r2SCAN predicts that a (112)-oriented tetragonal Si₃V₅ surface in I4/mcm, tetragonal has a work function Φ of 3.90 eV. r2SCAN gives the (110) surface of NiTi2O5 in Cmcm (slab: large) an E_ads(H) from r2SCAN of 0.33 eV. r2SCAN+rVV10, against HSE06's band edges gives As on Se's site in Ag2HgGeSe2S2 in C2 a deepest defect level measured from the nearest band edge of 0.27 eV, a defect donor level below the conduction band edge of 0.88 eV, an acceptor CTL w.r.t. VBM of 0.81 eV, a classical capture barrier height in the configuration coordinate diagram of 0.37 eV and an acceptor PL peak energy of 0.58 eV. HSE06 predicts that orthorhombic Al₂GeS in Pna2₁, orthorhombic has a total magnetic moment per atom of 0.00 μ_B/atom. r2SCAN predicts that cubic B₁₂Yb in Fm3̄m, cubic has a bulk modulus B_0 of 215 GPa. As measured, B12Yb (Fm-3m) has a bulk modulus of 201.5 GPa (single crystal, 0 K, ultrasonic pulse-echo). PBEsol gives tetragonal BiLaNiO in P4/nmm, tetragonal a total magnetic moment per atom of 0.00 μ_B/atom. the study of adsorption in HSE06+D4 (starting from r2SCAN's structures) gives a (101)-oriented FeB-type NiY surface in Pnma, orthorhombic an E_ads(H) from HSE06+D4 of -0.85 eV, an adsorption energy E_ads of CO calculated using HSE06 with the D4 dispersion correction of -2.64 eV and a HSE06-D4 adsorption energy of H relative to that of CO of 1.79 eV. r2SCAN gives HfNi12Ga3 in Im-3m an E_form of -0.32 eV per atom. r2SCAN predicts that tetragonal O₂Ta in I4₁/a, tetragonal has a volumetric mass density of 10.11 g/cm^3, an energy above the convex hull of competing phases of 40 meV per atom and an E_coh of 7.40 eV per atom. Experiment gives O2Ta (phase not stated) a density of 10 g/cm³ (tetragonal). HSE06 predicts that rhombohedral CuS₃Sb in R3̄, rhombohedral has a computed minimum direct energy gap of 0.93 eV and a computed band gap with SOC of 0.86 eV. r2SCAN gives ZrTiAg in P4/nmm a total magnetic moment per atom of 0.00 μ_B/atom. QSGW with the vertex gives LiCaBi in Pnma an E_g (QSGW with vertex corrections) of 1.42 eV and a minimum direct band gap from QSGW with vertex corrections of 1.42 eV.